* ordered OsAsTe0.5Se0.5 (space group P-1, triclinic): HSE06 density 10.89 g/cm³, mean distance to the nearest neighbour 2.467 Å, lattice constant a 6.202 Å, lattice constant b 6.231 Å, lattice constant c 6.300 Å, mean distance from the Os site to its first shell of neighbours 2.540 Å
* Au2ZnSiSeTe3 (space group P1, triclinic): PBEsol (remark: doubtful) electron effective mass 0.27 m_e
* wurtzite gallium monoarsenide (space group P63mc, hexagonal), sheared by +5.4% between the [0001] and [1-100] axes: HSE06 computed band gap 1.2 eV [expt.: unstrained GaAs (ZnS type, F-43m): band gap = 1.35 eV (298 K)]
* ordered Sr0.2Ca0.8Ag (space group P4/mmm, tetragonal): PBEsol computed band gap 0.0 eV
* Al4CO4 (space group Cmc21), +1.5% uniaxial strain along [001], other dimensions held: HSE06@PBE computed smallest direct gap 5.171 eV
* hexagonal FeGe (space group P6/mmm), +1.6% uniaxial strain along [11-20]: r2SCAN density of states within about 0.2 eV of the Fermi level 0.521 states/eV per atom, spin polarisation near the Fermi level 1.05 %, largest spin moment on one atom 2.400 μB [expt.: unstrained FeGe (P6/mmm): ordered moment = 1.7 μB (for Fe, roughly)]
* Ga3Al2P4Sb (space group Imm2), +4.5% biaxial strain in the (001) plane: HSE06 longest distance from Ga to its first shell of neighbours 2.610 Å, strain normal to the (001) plane -4.207 %
* Zr8Co2N (space group C2/m, monoclinic), uniaxial strain ε = +1.2% along [010]: r2SCAN lattice constant a 16.00 Å, lattice constant b 3.333 Å, lattice constant c 7.862 Å, density 6.854 g/cm³, mean distance to the nearest neighbour 2.449 Å, shortest distance from Zr to its first shell of neighbours 2.250 Å
* AuAg4Zn4 (space group I4/mmm, tetragonal): LDA (remark: doubtful: it relaxed to a cell whose proportions differ from the given one's by over 8%) volume 15 Å³/atom
* LuSiNO2 (space group Imma, orthorhombic), at the lattice parameters of LuTiNO2: HSE06 onset of strong absorption (10 per μm) 4.480 eV, reflectance at 589 nm 15.62 %, refractive index at 589 nm 2.307, extinction coefficient at 589 nm 0.000, refractive index at 193 nm 2.847, extinction coefficient at 193 nm 0.964
* SnTiO3 (space group I4/m): r2SCAN computed smallest direct gap 1.508 eV
* Mn2Fe5Pd3 (space group P2/m): PBEsol+DMFT largest lasting moment of a d shell in the paramagnet 2.574 μB, largest instantaneous moment of a d shell 2.781 μB
* Mg2Cd3ZnS6 (space group P2/m, monoclinic), uniaxial ε_[001] = -3%, ε_⊥ = 0: r2SCAN energy relative to the unstrained cell 6.253 meV/atom, uniaxial stress, positive in tension -2.981 GPa
* SnHfBr6 (space group C2/m, monoclinic): r2SCAN+D3(BJ) (remark: doubtful: two programs disagree under rev-vdW-DF2) volume 33 Å³/atom
* Zr2MoGa2 (space group P4/mbm, tetragonal): PBEsol computed band gap 0.0 eV
* Pt3CoCu6Al2 (space group Cm, monoclinic): SevenNet-0 (machine-learned potential) shear modulus (Hill average) 37.92 GPa, Young's modulus (Hill average) 105.2 GPa, Poisson's ratio (Hill average) 0.387, longitudinal speed of sound in a polycrystal 4.271 km/s, transverse speed of sound in a polycrystal 1.835 km/s, elastic Debye temperature 260.8 K